Computed values

K2TaAsO6 [Fm-3m] | PET-OMAD-S (machine-learned potential) | speed of sound (longitudinal, polycrystalline): 7.666 km s⁻¹ | polycrystalline transverse sound velocity: 4.650 km s⁻¹ | Debye characteristic temperature from elastic data: 677.3 K
rock-salt lanthanum nitride | PBEsol | speed of sound (longitudinal, polycrystalline): 5.638 km s⁻¹ | polycrystalline transverse sound velocity: 3.148 km s⁻¹ | Debye characteristic temperature from elastic data: 397.2 K [measured: Debye temperature 300 K (calorimetric)]
potassium hexaiodorhenate [Fm3̄m] | PET-OMat-S (machine-learned potential) (remark: not the ground state) | speed of sound (longitudinal, polycrystalline): 1.837 km s⁻¹ | polycrystalline transverse sound velocity: 0.861 km s⁻¹ | Debye characteristic temperature from elastic data: 82.71 K
FeSi-type cobalt monosilicide | PET-MAD-S 1.6 (machine-learned potential) | speed of sound (longitudinal, polycrystalline): 7.358 km s⁻¹ | polycrystalline transverse sound velocity: 4.175 km s⁻¹ | Debye characteristic temperature from elastic data: 631.4 K [measured: Debye temperature 625 K (single crystal, from elastic constants, from measured low-temperature elastic constants)]
RuFe [Pm3̄m] | MACE-MPA-0 (machine-learned potential) | speed of sound (longitudinal, polycrystalline): 5.797 km s⁻¹ | polycrystalline transverse sound velocity: 3.064 km s⁻¹ | Debye characteristic temperature from elastic data: 433.5 K
zinc-blende magnesium selenide [F4̄3m] | SevenNet-0 (machine-learned potential) | speed of sound (longitudinal, polycrystalline): 4.838 km s⁻¹ | polycrystalline transverse sound velocity: 2.503 km s⁻¹ | Debye characteristic temperature from elastic data: 278.1 K
TlCoCr₂ [Fm3̄m] | SevenNet-l3i5 (machine-learned potential) | speed of sound (longitudinal, polycrystalline): 4.338 km s⁻¹ | polycrystalline transverse sound velocity: 1.734 km s⁻¹ | Debye characteristic temperature from elastic data: 237.9 K
OsPb [P213] | PET-MAD-S 1.6 (machine-learned potential) | speed of sound (longitudinal, polycrystalline): 3.255 km s⁻¹ | polycrystalline transverse sound velocity: 1.508 km s⁻¹ | Debye characteristic temperature from elastic data: 189.7 K
rock-salt vanadium nitride [Fm3̄m] | PET-OMat-S (machine-learned potential) | speed of sound (longitudinal, polycrystalline): 8.846 km s⁻¹ | polycrystalline transverse sound velocity: 4.915 km s⁻¹ | Debye characteristic temperature from elastic data: 789.9 K [measured: Debye temperature 420 K (B1, calorimetric, computed per mole of metal atoms, not per mole of all atoms, low-temperature specific heat)]
CuAl3 [Pm-3m] | PET-MAD-S 1.6 (machine-learned potential) | speed of sound (longitudinal, polycrystalline): 6.179 km s⁻¹ | polycrystalline transverse sound velocity: 3.254 km s⁻¹ | Debye characteristic temperature from elastic data: 444.1 K
Cd₃SrO₄ [Pm3̄m] | PBE | speed of sound (longitudinal, polycrystalline): 5.046 km s⁻¹ | polycrystalline transverse sound velocity: 2.701 km s⁻¹ | Debye characteristic temperature from elastic data: 368.1 K
WN [P63/mmc] | r2SCAN | speed of sound (longitudinal, polycrystalline): 6.785 km s⁻¹ | polycrystalline transverse sound velocity: 3.908 km s⁻¹ | Debye characteristic temperature from elastic data: 599.0 K
rock-salt tin telluride | AM05 | speed of sound (longitudinal, polycrystalline): 3.609 km s⁻¹ | polycrystalline transverse sound velocity: 2.138 km s⁻¹ | Debye characteristic temperature from elastic data: 223.8 K [measured: longitudinal speed of sound 3005 m/s, or 3.005 km/s, transverse speed of sound 1838 m/s, or 1.838 km/s, Debye temperature 150 K (rock salt, 300 K)]
magnesium stannide [Fm3̄m], on the lattice of Mg2Ge | PBEsol | speed of sound (longitudinal, polycrystalline): 5.597 km s⁻¹ | polycrystalline transverse sound velocity: 2.943 km s⁻¹ | Debye characteristic temperature from elastic data: 352.3 K
Ba3PbO [Pm-3m], on the lattice of Sr3PbO | CHGNet 0.3.0 (machine-learned potential) | speed of sound (longitudinal, polycrystalline): 3.515 km s⁻¹ | polycrystalline transverse sound velocity: 1.544 km s⁻¹ | Debye characteristic temperature from elastic data: 170.0 K
FeMn₄CuS₈ [F4̄3m] | MACE-MPA-0 (machine-learned potential) | speed of sound (longitudinal, polycrystalline): 5.249 km s⁻¹ | polycrystalline transverse sound velocity: 3.043 km s⁻¹ | Debye characteristic temperature from elastic data: 397.4 K
GaFe₃N [Pm3̄m] | PET-OMat-S (machine-learned potential) | speed of sound (longitudinal, polycrystalline): 6.039 km s⁻¹ | polycrystalline transverse sound velocity: 3.769 km s⁻¹ | Debye characteristic temperature from elastic data: 568.8 K
Ni2TiO4 [Fd-3m] | PET-OMat-S (machine-learned potential) | speed of sound (longitudinal, polycrystalline): 7.372 km s⁻¹ | polycrystalline transverse sound velocity: 3.820 km s⁻¹ | Debye characteristic temperature from elastic data: 578.9 K
zinc-blende Si₀.₅Ge₀.₅ | GFN1-xTB (tight binding) | speed of sound (longitudinal, polycrystalline): 5.971 km s⁻¹ | polycrystalline transverse sound velocity: 3.299 km s⁻¹ | Debye characteristic temperature from elastic data: 384.0 K
Rb2PtH6 [Fm-3m] | MACE-MPA-0 (machine-learned potential) | speed of sound (longitudinal, polycrystalline): 2.896 km s⁻¹ | polycrystalline transverse sound velocity: 1.341 km s⁻¹ | Debye characteristic temperature from elastic data: 175.0 K
cubic hafnium oxide | MACE-MPA-0 (machine-learned potential) | speed of sound (longitudinal, polycrystalline): 6.081 km s⁻¹ | polycrystalline transverse sound velocity: 3.220 km s⁻¹ | Debye characteristic temperature from elastic data: 483.6 K [measured: HfO2 (P21/c): Debye temperature 484 K (polycrystal, from elastic constants, from sonic-resonance elastic moduli)]
cubic pyrochlore silver antimonate | PBE | speed of sound (longitudinal, polycrystalline): 5.612 km s⁻¹ | polycrystalline transverse sound velocity: 3.067 km s⁻¹ | Debye characteristic temperature from elastic data: 420.7 K
half-Heusler BiNiLu | PBEsol | speed of sound (longitudinal, polycrystalline): 3.847 km s⁻¹ | polycrystalline transverse sound velocity: 2.228 km s⁻¹ | Debye characteristic temperature from elastic data: 267.3 K
antiperovskite Sr3PbO [Pm-3m] | rSCAN | speed of sound (longitudinal, polycrystalline): 4.010 km s⁻¹ | polycrystalline transverse sound velocity: 2.483 km s⁻¹ | Debye characteristic temperature from elastic data: 269.5 K